| Crystal | Space group | Case | Functional | Remark | Result | experiment |
|---|---|---|---|---|---|---|
| hafnium niobium vanadium nitride HfNbVN<sub>3</sub> | P312 | - | PET-OMat-S (machine-learned potential) | - | Voigt–Reuss–Hill shear modulus 132.8 GPa; Young's modulus (Voigt–Reuss–Hill average) 342.1 GPa; elastic stiffness c11 387.4 GPa; elastic stiffness c12 175.4 GPa; elastic stiffness c13 191.8 GPa; elastic stiffness c33 562.9 GPa | - |
| BFSe | R3m | - | PET-MAD-S 1.6+D3(BJ) (machine-learned potential) | - | elastic stiffness c44 7.04 GPa; Poisson's ratio (Hill) 0.202 | - |
| Cu3Au-type InPt<sub>3</sub> | - | uniaxially strained by +3.6% along [001] | r²SCAN | - | volume per atom 16 Å³ per atom | unstrained InPt3 (Pm-3m): volume = 15.86 Å³/atom (diffraction) |
| CdSnSSe | R-3m | - | DFT-LDA | doubtful: it includes the strain energy of another functional's geometry | enthalpy of formation -0.4 eV atom⁻¹ | - |
| RuIrNiAl3 | P3m1 | - | GGA-PBEsol | - | volume per atom 13 Å³ per atom | - |
| Hg<sub>7</sub>Se<sub>2</sub>Te<sub>5</sub> | R3m | - | GGA-PBEsol | - | frequency of the lowest Γ-point optical mode (negative values denote imaginary frequencies) 13.23 cm⁻¹ | - |
| Zr2MoPt | Fm-3m | - | HSE | - | elastic stiffness c44 72.23 GPa; Poisson's ratio (Hill) 0.297; isotropic aggregate V<sub>P</sub> 5.204 km s⁻¹; v<sub>t</sub> (polycrystal) 2.797 km s⁻¹; θ<sub>D</sub>^el 353.9 K | - |
| RbGaGeBrCl5 | P1 | - | MACE-MPA-0 (machine-learned potential) | doubtful: the cell and its end members may not have kept one structure | mixing enthalpy with respect to P312 RbGaGeBr<sub>6</sub> and P312 RbGaGeCl<sub>6</sub> -2.623 meV/atom | - |
| lithium hafnium phosphide Li<sub>2</sub>HfP<sub>2</sub> | P-3m1 | - | BEEF-vdW | - | enthalpy of formation -0.9 eV atom⁻¹ | - |
| Ba2LuO3Br | P4/nmm | - | HSE | doubtful: it includes the strain energy of another functional's geometry | enthalpy of formation -3.0 eV atom⁻¹ | - |
| 2H-AlAuO<sub>2</sub> | P6<sub>3</sub>/mmc | - | PBEsol on HSE06 bands+SOC | - | orientation-averaged electron mobility at 300 K 129.0 cm² V⁻¹ s⁻¹; μ<sub>e</sub> in the basal plane at 300 K 81.11 cm² V⁻¹ s⁻¹; μ<sub>e</sub> along c at 300 K 224.7 cm² V⁻¹ s⁻¹ | - |
| In<sub>2</sub>Na<sub>2</sub>S<sub>3</sub>Te | C2 | - | TASK | - | CBM effective mass 0.47 m0 | - |